{"formula": "NaBiO2", "sg": "C2/c", "xc": "r2SCAN", "electron DOS mass [m₀]": 0.45, "m*_DOS,h [m₀]": 1.08, "closest approach in energy of the next band to the lowest conduction band in the vicinity of the CBM [eV]": 1.54, "electron effective mass in the lightest direction [m₀]": 0.28, "m*e along the heaviest axis [m₀]": 0.85, "energy of the lowest opposite-spin conduction state above the conduction band minimum [eV]": 0.00}
{"formula": "alpha-MnMoO4", "sg": "C2/m", "xc": "r2SCAN+U+rVV10, without spin-orbit coupling, at 300 K", "electron DOS mass [m₀]": 6.55, "m*_DOS,h [m₀]": 4.89}
{"formula": "titanium sulfide TiS₃", "sg": "P2₁/m, no. 11", "xc": "r2SCAN", "electron DOS mass [m₀]": 1.19, "m*_DOS,h [m₀]": 1.56, "⟨mh*⟩ (r²SCAN) [m₀]": 0.82, "closest approach in energy of the next band to the lowest conduction band in the vicinity of the CBM [eV]": 0.34, "electron effective mass in the lightest direction [m₀]": 0.42, "m*e along the heaviest axis [m₀]": 2.92, "observed": "hole mass = 0.95 m_e (along b, nano-ARPES)"}
{"formula": "Ba₂ZnSi₂O₇", "sg": "C2/c, no. 15", "xc": "r2SCAN+rVV10", "electron DOS mass [m₀]": 0.43, "m*_DOS,h [m₀]": 4.24, "closest approach in energy of the next band to the lowest conduction band in the vicinity of the CBM [eV]": 0.93, "electron effective mass in the lightest direction [m₀]": 0.43, "m*e along the heaviest axis [m₀]": 0.45, "energy of the lowest opposite-spin conduction state above the conduction band minimum [eV]": 0.00}
{"formula": "wurtz-stannite Cu₂HgSiS₄", "xc": "a calculation of effective masses (r2SCAN on HSE06+D3's structure, without spin-orbit coupling)", "electron DOS mass [m₀]": 0.24, "m*_DOS,h [m₀]": 1.34, "avg. mh* [m₀]": 1.11, "closest approach in energy of the next band to the lowest conduction band in the vicinity of the CBM [eV]": 0.49, "electron effective mass in the lightest direction [m₀]": 0.19, "m*e along the heaviest axis [m₀]": 0.37}
{"formula": "barium lanthanum gold sulfide BaLaAuS₃", "sg": "Cmcm, no. 63", "xc": "r2SCAN+rVV10, without spin-orbit coupling, at 300 K", "electron DOS mass [m₀]": 1.21, "m*_DOS,h [m₀]": 0.99}
{"formula": "calcium tin telluride CaSn₄Te₅", "sg": "R3̄m, no. 166", "xc": "r2SCAN", "electron DOS mass [m₀]": 0.35, "m*_DOS,h [m₀]": 0.09, "⟨mh*⟩ (r²SCAN) [m₀]": 0.08, "closest approach in energy of the next band to the lowest conduction band in the vicinity of the CBM [eV]": 0.09, "electron effective mass in the lightest direction [m₀]": 0.27, "m*e along the heaviest axis [m₀]": 0.85}
{"formula": "glaserite-type K₃ScV₂O₈", "xc": "r2SCAN+rVV10", "electron DOS mass [m₀]": 2.57, "m*_DOS,h [m₀]": 8.18, "closest approach in energy of the next band to the lowest conduction band in the vicinity of the CBM [eV]": 0.00, "electron effective mass in the lightest direction [m₀]": 1.29, "m*e along the heaviest axis [m₀]": 3.29, "energy of the lowest opposite-spin conduction state above the conduction band minimum [eV]": 0.00}
{"formula": "LiHgAsO₄", "sg": "I4̄, no. 82", "xc": "r2SCAN", "electron DOS mass [m₀]": 0.48, "m*_DOS,h [m₀]": 25.19, "closest approach in energy of the next band to the lowest conduction band in the vicinity of the CBM [eV]": 4.87, "electron effective mass in the lightest direction [m₀]": 0.46, "m*e along the heaviest axis [m₀]": 0.51, "energy of the lowest opposite-spin conduction state above the conduction band minimum [eV]": 0.00}
{"formula": "Ra₃GeO₅", "sg": "I4/mcm, no. 140", "xc": "r2SCAN", "electron DOS mass [m₀]": 0.31, "m*_DOS,h [m₀]": 6.77, "closest approach in energy of the next band to the lowest conduction band in the vicinity of the CBM [eV]": 1.30, "electron effective mass in the lightest direction [m₀]": 0.29, "m*e along the heaviest axis [m₀]": 0.33, "energy of the lowest opposite-spin conduction state above the conduction band minimum [eV]": 0.00}
{"formula": "yttrium copper telluride YCuTe₂", "sg": "P3m1, no. 156", "xc": "r2SCAN+rVV10", "electron DOS mass [m₀]": 1.59, "m*_DOS,h [m₀]": 0.91, "closest approach in energy of the next band to the lowest conduction band in the vicinity of the CBM [eV]": 1.67, "electron effective mass in the lightest direction [m₀]": 0.44, "m*e along the heaviest axis [m₀]": 1.12, "energy of the lowest opposite-spin conduction state above the conduction band minimum [eV]": 0.00}
{"formula": "In4SiS4", "sg": "Pa-3", "xc": "r2SCAN", "electron DOS mass [m₀]": 0.19, "m*_DOS,h [m₀]": 2.75, "closest approach in energy of the next band to the lowest conduction band in the vicinity of the CBM [eV]": 0.67, "electron effective mass in the lightest direction [m₀]": 0.20, "m*e along the heaviest axis [m₀]": 0.20, "energy of the lowest opposite-spin conduction state above the conduction band minimum [eV]": 0.00}
{"formula": "Sr₂SiS₄", "sg": "P2₁/m, no. 11", "xc": "r2SCAN+rVV10, without spin-orbit coupling, at 300 K", "electron DOS mass [m₀]": 1.11, "m*_DOS,h [m₀]": 2.26}
{"formula": "orthorhombic Cu₂CdGeS₄", "xc": "a calculation of effective masses (r2SCAN on HSE06+D3's structure, without spin-orbit coupling)", "electron DOS mass [m₀]": 0.18, "m*_DOS,h [m₀]": 1.16, "avg. mh* [m₀]": 0.98, "closest approach in energy of the next band to the lowest conduction band in the vicinity of the CBM [eV]": 0.59, "electron effective mass in the lightest direction [m₀]": 0.17, "m*e along the heaviest axis [m₀]": 0.20}
{"formula": "LiNbO3-type ZnSnO₃", "sg": "R3c, no. 161", "xc": "r2SCAN+rVV10", "electron DOS mass [m₀]": 0.23, "m*_DOS,h [m₀]": 7.29, "closest approach in energy of the next band to the lowest conduction band in the vicinity of the CBM [eV]": 4.37, "electron effective mass in the lightest direction [m₀]": 0.23, "m*e along the heaviest axis [m₀]": 0.23, "energy of the lowest opposite-spin conduction state above the conduction band minimum [eV]": 0.00}
{"formula": "double perovskite Ba2YSbO6", "sg": "Fm-3m", "xc": "r2SCAN", "electron DOS mass [m₀]": 0.43, "m*_DOS,h [m₀]": 7.19, "closest approach in energy of the next band to the lowest conduction band in the vicinity of the CBM [eV]": 0.48, "electron effective mass in the lightest direction [m₀]": 0.44, "m*e along the heaviest axis [m₀]": 0.44, "energy of the lowest opposite-spin conduction state above the conduction band minimum [eV]": 0.00}